Computed values

| Crystal | Symmetry | System | Functional | Remark | Volume [Å³ per atom] | lab value |
|---|---|---|---|---|---|---|
| ordered In0.25Ga0.75N | #160 | - | GFN1-xTB (tight binding) | - | 14 | - |
| Nb2GaC (niobium gallium carbide) | #160 | - | SOGGA11 | - | 15 | - |
| Ag2GaPdSc4 | #166 | - | r2SCAN-L | - | 19 | - |
| SrCaPd2Al4Si2 | C2 | - | HSE06 | - | 19 | - |
| GaPdMn2N | P4/mmm | - | PET-OMat-S (machine-learned potential) | not the ground state | 13 | - |
| Ba2TaNbO6 | P4/mmm | - | PBEsol | - | 14 | - |
| C7H7NO3S | #2 | - | r2SCAN+rVV10 | - | 10 | volume 10.10 Å³/atom (120 K, diffraction) |
| S3SeSnV | #46 | under biaxial strain of -1% in the (001) plane | PBEsol | - | 21 | - |
| PdAu5Ag4 | Cmmm | - | HSE06 | - | 17 | - |
| C16H10O4S10 | #2 | - | PET-MAD-S 1.6+D3(BJ) (machine-learned potential) | - | 13 | volume 13.41 Å³/atom (110 K, diffraction) |
| AgAl5Co4 | #123 | - | PET-OMat-S (machine-learned potential) | - | 13 | - |
| CaFeP2Ru | #119 | - | r2SCAN | - | 15 | - |